First-principles data

Task: estimate the GFN1-xTB (tight binding) result for TiSi6C7 (R3m).
Answer: hole effective mass mh* harmonically averaged over directions 1.271 m_0

Q: What does PET-OMAD-S (machine-learned potential) give for rhombohedral NbSiC2 (R3m) (uniaxial [1-100] strain of -0.75%)?
A: The mean atomic volume is 12 A^3/atom.

Q: What does PBEsol give for YScGaN3 (P3m1) (+1% uniaxial strain along [11-20])?
A: The hole effective mass mh* harmonically averaged over directions is 0.631 m_0, the strain energy Es is 0.609 meV per atom and the tension-positive uniaxial stress is 1.718 GPa.

Q: What does PBE give for cubic ordered Hf0.75Zr0.25O2 (P-43m) (remark: doubtful)?
A: The hole effective mass mh* harmonically averaged over directions is 2.215 m_0.

Q: What does revPBE give for rhombohedral Fe2O3 (R-3c) (biaxially strained by -3% in the (0001) plane, cell otherwise fixed)?
A: The D(E) averaged from about 0.2 eV below to about 0.2 eV above EF is 0.739 states/eV per atom, the near-EF spin polarization is -99.81 % and the largest local spin magnetic moment μ_spin is 0.852 Bohr magnetons.
In experiments on unstrained Fe2O3 (α, R-3c), the ordered moment is 4.9 μB (for Fe, 4.2 K).

Q: What does PBEsol give for MgZnO2 (R3m) (-0.75% biaxial strain in the (10-10) plane)?
A: The conduction-band effective mass is 0.24 m_0.

Q: What does MACE-MPA-0 (machine-learned potential) give for CuZn5O6 (P31m)?
A: The wavenumber of the lowest-lying optical phonon at the Brillouin zone centre (negative if imaginary) is 80.76 1/cm.

Task: estimate the PBE result for cubic Co3Ir (Pm-3m).
Answer: mean atomic volume 12 A^3/atom

Q: What does PBEsol give for monoclinic Ga2Fe3Mn3 (C2/m) ((010) biaxial strain, ε = +1.6%)?
A: The longest Fe bond length in the first coordination shell is 2.603 angstrom and the lattice strain Δd/d0 of the (010) planes is -2.639 %.

Task: estimate the LDA result for triclinic ordered Sn0.25Ge0.25Si0.5O2 (P1) ((001) biaxial strain, ε = -0.5%).
Answer: hole effective mass mh* harmonically averaged over directions 2.467 m_0, strain energy Es 0.099 meV per atom and mean in-plane normal stress in the tension-positive convention -0.225 GPa

Q: What does r2SCAN give for gamma-CuTi (P4/nmm) (uniaxial [110] strain of -0.75%)?
A: The mean transverse normal strain is 0.224 %.

Task: estimate the PET-MAD-S 1.6 (machine-learned potential) result for hexagonal W2CSi (P-6m2).
Answer: incompressibility 278 GPa

Q: What does LDA give for orthorhombic ZnPb2Se2Te (Immm) (remark: doubtful)?
A: The D(E) averaged from about 0.2 eV below to about 0.2 eV above EF is 0.108 states/eV per atom.

Q: What does HSE06@PBE give for a two-dimensional (2D) nanosheet of BiSbTe3?
A: The theoretical energy band gap is 1.2 eV.

Q: What does PBEsol give for monoclinic InSbTe3 (Cm)?
A: The mean atomic volume is 36 A^3/atom.

Task: estimate the PBE result for Al4PAs3 (R3m) (remark: doubtful).
Answer: lattice parameter c 39.32 angstrom

Task: estimate the RPBE result for trigonal ordered W0.5Mo0.5SeTe (P3m1) (uniaxial ε_[11-20] = +1.5%, ε⊥ = 0).
Answer: hole effective mass mh* harmonically averaged over directions 1.073 m_0

Task: estimate the SevenNet-l3i5+D3(BJ) (machine-learned potential) result for trigonal ordered GeS1.5Se0.5 (P3m1).
Answer: C44 6.89 GPa

Q: What does HSE06@PBE give for orthorhombic ordered Cd0.5Zn0.5S0.5Se0.5 (Pmm2) (uniaxial [010] strain of +1.2%)?
A: The theoretical min. direct gap is 1.905 eV.
When Cd0.5Zn0.5S0.5Se0.5 (wurtzite, P63mc) is measured, the band gap is 2.43 eV (film, 300 K, optical transmission).

Q: What does LDA give for Cr3ZnN (Pm-3m)?
A: The D(E) averaged from about 0.4 eV below to about 0.4 eV above EF is 1.069 states/eV per atom.

Q: What does PBE give for Co3PdCu2 (P3m1)?
A: The mean atomic volume is 12 A^3/atom.

Q: What does PBEsol give for rhombohedral AgCoBr2 (R3m)?
A: The D(E) averaged from about 0.2 eV below to about 0.2 eV above EF is 0.647 states/eV per atom, the average Fermi velocity is 1.612 10⁵ m/s, the near-EF spin polarization is -96.75 % and the largest local spin magnetic moment μ_spin is 1.800 Bohr magnetons.

Task: estimate the SCAN result for orthorhombic ordered SrHf0.5Ti0.5O3 (Pmm2) ((001) biaxial strain, ε = -3%) (remark: doubtful).
Answer: hole effective mass mh* harmonically averaged over directions 1.364 m_0

Q: What does PBEsol give for hexagonal AgK5S3 (P-62m) (remark: doubtful: the cell is unstable against strain in DFT)?
A: The C11 is 31.58 GPa, the C12 is 28.75 GPa, the C13 is 0.08 GPa, the C33 is 27.07 GPa and the C44 is -11.91 GPa.